Formula  Space group  Case  expt.  Theory  Remark  Result
tetrataenite (FeNi)  -  -  FeNi (alloy, Fm-3m): Debye temperature 419 K (from elastic constants, from low-temperature single-crystal elastic constants)  r²SCAN  -  ω_max 316 1/cm; average phonon frequency ⟨ω⟩ 207 1/cm; Θ_D from the first moment of the phonon DOS 397 K; width of the largest phonon bandgap 0 1/cm; energy of zero-point lattice vibrations 38.5 meV/atom; specific heat at constant volume at 298 K 0.399 J/(g K)
Br6 Ca1 Rb4  R-3c  -  -  r2SCAN+rVV10  -  per-axis rms displacement of Rb atoms from equilibrium at 298 K 0.172 Å; per-axis rms displacement of Ca atoms from equilibrium at 298 K 0.131 Å; per-axis rms displacement of Br atoms from equilibrium at 298 K 0.159 Å
Ge2 W1  I4/mmm  -  -  PBEsol + SOC  -  temperature coefficient of resistivity at room temperature 0.36 % per K; specific electrical resistance at 77 K 5.3 μΩ cm; 300 K resistivity of a 8 nm line along the most conductive of the three axes 36 μΩ cm; current-weighted electron mean free path at room temperature 8.1 nm; Drude relaxation time at room temperature 12 fs; electron thermal conductivity k_e at room temperature (WF law) 21 W m-1 K-1
Er1 K1 Te2  R-3m  at T = 300 K  -  r2SCAN+rVV10  -  median mean free path (MFP) of heat-conducting phonons 18 nm; median group velocity of heat-carrying phonons 1.4 km s⁻¹; κ-weighted median phonon relaxation time 13 ps
F5 Mn1 V1  C2/c  -  -  r2SCAN+U  -  mean atomic volume 13.3 Å³/atom
Ca1 F6 Zn2  P-31m  electrons in the conduction band  -  HSE06 + SOC  -  S (600 K, doping 1e+18 cm⁻³) -504 μV K⁻¹; S (600 K, doping 1e+19 cm⁻³) -308 μV K⁻¹; S (600 K, doping 1e+20 cm⁻³) -131 μV K⁻¹
In1 S3 Si1  P-31m  electrons in the conduction band  -  HSE06 + SOC  -  S (600 K, doping 1e+18 cm⁻³) -396 μV K⁻¹; S (600 K, doping 1e+19 cm⁻³) -208 μV K⁻¹; S (600 K, doping 1e+20 cm⁻³) -90 μV K⁻¹
Co3 Mn1 S4  P-43m  -  -  r2SCAN+U and HSE06  signs depend on the cell's orientation  piezoelectric modulus d14 -10.3 pC/N